DFT results

palladium monosulfide (P4_2/mmc, #131) by LDA => mean atomic volume 18 Å^3/atom; vs expt.: PdS (P42/m): volume 17.07 Å³/atom (diffraction)